Volume, by material and method

### Ti6O11 (C2/m)
| source | value | notes |
|---|---|---|
| DFT-r2SCAN | 11.53 Å³/atom | calculated |
| r²SCAN+U | 12.06 Å³/atom | calculated |
| expt. | 11.48 Å³/atom | diffraction |

### C5H4ClNO (Fdd2)
| source | value | notes |
|---|---|---|
| r²SCAN+rVV10 | 10.89 Å³/atom | calculated |
| expt. | 11.65 Å³/atom | 298 K, diffraction |
| expt. | 11.32 Å³/atom | 100 K, diffraction |

### GdBe2B4O8(BO3) (Pna21)
| source | value | notes |
|---|---|---|
| DFT-r2SCAN | 9.86 Å³/atom | calculated |
| expt. | 9.86 Å³/atom | 293 K, diffraction |

### Sr(C3HO4N4)2·4H2O (C2/c)
| source | value | notes |
|---|---|---|
| r²SCAN+rVV10 | 9.7 Å³/atom | calculated |
| expt. | 10.32 Å³/atom | 296 K, diffraction |

### Na3MoO4Cl (P4/nmm)
| source | value | notes |
|---|---|---|
| DFT-r2SCAN | 16.38 Å³/atom | calculated |
| DFT (LDA) | 15.42 Å³/atom | calculated |
| PBE0 | 16.73 Å³/atom | calculated |
| DFT-PBE | 17.29 Å³/atom | calculated |
| DFT-HSE06 | 16.76 Å³/atom | calculated |
| expt. | 16.66 Å³/atom | 296 K, diffraction |

### Sr2MnO3Cl (P4/nmm)
| source | value | notes |
|---|---|---|
| PET-OMat-S (machine-learned potential) | 16.43 Å³/atom | calculated |
| DFT-PBEsol | 15.27 Å³/atom | calculated |
| DFT-r2SCAN | 15.7 Å³/atom | calculated |
| PBE+U | 16.43 Å³/atom | calculated |
| DFT-PBE | 16.28 Å³/atom | calculated |
| expt. | 15.54 Å³/atom | diffraction |
| expt. | 15.60 Å³/atom | diffraction |

### LiY2Ti2O5S2 (Immm)
| source | value | notes |
|---|---|---|
| DFT-r2SCAN | 13.96 Å³/atom | calculated |
| expt. | 13.95 Å³/atom | diffraction |

### C48H20Cl4 (P-1)
| source | value | notes |
|---|---|---|
| PET-MAD-S 1.6+D3(BJ) (machine-learned potential) | 10.63 Å³/atom | calculated |
| r²SCAN+D3(BJ) | 10.37 Å³/atom | calculated |
| r²SCAN+rVV10 | 10.25 Å³/atom | calculated |
| rVV10 | 10.31 Å³/atom | calculated |
| expt. | 10.75 Å³/atom | 200 K, diffraction |

### GdFeSb3 (Pbcm)
| source | value | notes |
|---|---|---|
| DFT-r2SCAN | 24.06 Å³/atom | calculated |
| expt. | 23.07 Å³/atom | 298 K, diffraction |

### Cd4As2Br3 (Pa-3)
| source | value | notes |
|---|---|---|
| rVV10 | 29.43 Å³/atom | calculated |
| DFT-PBE | 30.11 Å³/atom | calculated |
| DFT-HSE06 | 29.56 Å³/atom | calculated |
| DFT-r2SCAN | 28.73 Å³/atom | calculated |
| DFT-PBEsol | 27.88 Å³/atom | calculated |
| expt. | 27.95 Å³/atom | 150 K, diffraction |

### Li4Ce3Ge4 (Immm)
| source | value | notes |
|---|---|---|
| DFT-r2SCAN | 20.49 Å³/atom | calculated |
| r²SCAN+rVV10 | 20.21 Å³/atom | calculated |
| expt. | 20.66 Å³/atom | 200 K, diffraction |

### foordite (SnNb2O6)
| source | value | notes |
|---|---|---|
| DFT-PBEsol | 12.88 Å³/atom | calculated |
| DFT (LDA) | 12.5 Å³/atom | calculated |
| DFT-PBE | 13.45 Å³/atom | calculated |
| PBE0 | 12.97 Å³/atom | calculated |
| DFT-HSE06 | 12.98 Å³/atom | calculated |
| expt. | 12.87 Å³/atom | diffraction |

### Sc2FeIr5B2 (P4/mbm)
| source | value | notes |
|---|---|---|
| DFT-PBE | 13.47 Å³/atom | calculated |
| DFT-r2SCAN | 13.28 Å³/atom | calculated |
| expt. | 13.30 Å³/atom | diffraction |

### C12H8N4Nd2O14 (C2/c)
| source | value | notes |
|---|---|---|
| r²SCAN+rVV10 | 11.49 Å³/atom | calculated |
| expt. | 11.82 Å³/atom | 173 K, diffraction |

### C6H22N2O6P2 (P21/c)
| source | value | notes |
|---|---|---|
| rVV10 | 8.245 Å³/atom | calculated |
| r²SCAN+rVV10 | 8 Å³/atom | calculated |
| r²SCAN+D3(BJ) | 8.06 Å³/atom | calculated |
| expt. | 8.55 Å³/atom | 183 K, diffraction |

### C6H10N4O (P-1)
| source | value | notes |
|---|---|---|
| r²SCAN+rVV10 | 9.76 Å³/atom | calculated |
| rVV10 | 9.896 Å³/atom | calculated |
| r²SCAN+D3(BJ) | 9.842 Å³/atom | calculated |
| HSE06+D3 | 9.967 Å³/atom | calculated |
| PET-OMAD-S+D3(BJ) (machine-learned potential) | 9.545 Å³/atom | calculated |
| expt. | 10.34 Å³/atom | 123 K, diffraction |